DFT results

Calculations on InGa₄As₄P (No. 82) with DFT-PBEsol yield a density of 5.208 g/cm³, a mean distance to the nearest neighbour of 2.430 Å, a lattice constant a of 9.002 Å, a lattice constant c of 5.700 Å, a mean distance from As to its 4 nearest neighbours of 2.492 Å and a mean distance from P to its 4 nearest neighbours of 2.378 Å. With DFT-r2SCAN, we obtain for a neutral Cu vacancy in AgCuAl (Imm2) (27-atom cell) a mean outward shift of the defect site's first shell of neighbours of -0.023 Å and a largest shift of a host atom of 0.237 Å. Calculations on a neutral Hf vacancy (VHf) in HfTaC₂ (No. 123) (32-atom cell) with DFT-PBEsol yield a density of states within about 0.4 eV of the Fermi level of 0.250 states/eV per atom. Calculations on a neutral Cu interstitial defect (Cuᵢ) in SnPbSeTe (No. 129) (32-atom cell, from the pure elements) with rev-vdW-DF2 (remark: doubtful) yield a formation energy of 0.9 eV. Calculations on Pd on the Ti site (PdTi) in hafnium titanate (No. 51) (1 in 4) with PBEsol0 yield a calculated widest gap near the Fermi level of 3.346 eV and a calculated gap between filled and empty levels of 3.346 eV. As measured, HfTiO4 (orthorhombic, Pbcn) has an optical gap of 3.42 eV (film, annealed, indirect allowed transition, XPS Hf:Ti 0.38:0.62, optical absorption). Calculations on lanthanum lutetium oxide (No. 74) with DFT-PBEsol yield a mean electronic relative permittivity of 4.788 and a long-wavelength refractive index (mean over directions) of 2.188. With DFT (LDA), we obtain for chalcopyrite copper indium selenide an elastic constant C44 of 34.50 GPa, a Poisson's ratio (Hill average) of 0.341, a longitudinal speed of sound in a polycrystal of 4.131 km/s, a transverse speed of sound in a polycrystal of 2.030 km/s and an elastic Debye temperature of 236.5 K. Measurements on CuInSe2 (I-42d) find a Poisson's ratio of 0.35 (polycrystal, 295 K, from pulse-echo speeds of sound), a longitudinal speed of sound of 3.77 km/s (diamond-like, literature experiment), a transverse speed of sound of 2.1 km/s (diamond-like, literature experiment) and a Debye temperature of 228 K (calorimetric, adiabatic microcalorimetry from 2 K). With PBE+D4+SOC, we obtain for aluminium antimonide (100) (No. 63) (10.9 Å film) a work function of 4.4 eV. When AlSb (zincblende, F-43m) is measured, the work function is 4.86 eV. Calculations on a (110) film of ReRh (about 10 Å thick ({100} on the underlying cubic axes), with Pt for the outermost Rh) with PW91 yield a calculated band gap of 0.0 eV. With DFT-PBE, we obtain for Sb on the Sn site (SbSn) (site 2 of 4) in Sn₄SiGe₅ (No. 44) (12.5% Sb) a density of states within about 0.4 eV of the Fermi level of 0.187 states/eV per atom. Calculations on a neutral Ge vacancy (VGe) (site 1 of 2) in SnGe₂N₄ (No. 11) (28-atom cell) with DFT-r2SCAN yield a calculated widest gap near the Fermi level of 0.431 eV and a calculated gap between filled and empty levels of 0.431 eV. Calculations on gallium monophosphide (110) (7.7 Å film) with DFT-PBE yield an ionization energy of 5.4 eV. Experimentally, it has an ionisation energy of 5.98 eV (single crystal, (110) face, 1x1 surface). Calculations on Ta₅Nb (100) (No. 10) (8.5 Å film) with DFT-r2SCAN (remark: doubtful: it includes the strain energy of another functional's geometry) yield a surface energy of 2.9 J/m2. Calculations on a neutral Ta vacancy in Ta2NbRu3 (P4/mmm) (24-atom cell) with DFT-PBEsol (remark: doubtful: the average over energy may be far from the value at the Fermi level itself, and can even change the other way) yield a density of states within about 0.4 eV of the Fermi level of 0.743 states/eV per atom. Calculations on Bi₄SbAs₃Se₆Te₆ (No. 6) with PET-OMat-S+D3(BJ) (machine-learned potential) yield a formation energy of -0.2 eV/atom. Calculations on high quartz (silicon(IV) oxide) with DFT-PBE (remark: doubtful: it includes the strain energy of another functional's geometry) yield a formation energy of -2.7 eV/atom. Experiment gives SiO2 (phase not stated) a formation enthalpy of -910.9 kJ/mol (298.15 K, solid). Calculations on Li5Zn (P-62m) with PET-MAD-S 1.6 (machine-learned potential) (remark: doubtful: the cell and its end members may not have kept one structure) yield an energy of mixing from Li and Zn in the P63/mmc structure of -53.46 meV/atom. Calculations on a freestanding sheet of RuPd₄AlI₂ (No. 139) (2 layers) with DFT (LDA) yield a density of states within about 0.2 eV of the Fermi level of 0.900 states/eV per atom. With DFT-PBE, we obtain for Mg on the Ga site (MgGa) (next to 1 As and 3 Sb) in Ga₃AsSb₂ (No. 156) (1 in 12) a substitution energy of 0.3 eV. With r²SCANh, we obtain for CdZn₇S₈ (No. 156) a calculated widest gap near the Fermi level of 2.795 eV and a calculated gap between filled and empty levels of 2.795 eV. With PET-OMat-S (machine-learned potential), we obtain for SnGeSe₂ (110) (No. 36) (8.3 Å film) a surface energy of 0.2 J/m2. With HSE06@PBE, we obtain for Cs₂NaBr₃ (11-20) (No. 164) (7.1 Å film) an electron affinity of 1.4 eV. Calculations on Ge₂SbGaTe₅ (No. 156) with r²SCAN+rVV10 yield a density of states within about 0.4 eV of the Fermi level of 0.344 states/eV per atom. With DFT-r2SCAN, we obtain for Ge on the As site (GeAs) (next to 1 Al, 1 As and 2 Ga) in GaAlAs₂ (No. 10) (1 in 16) a substitution energy of 1.1 eV.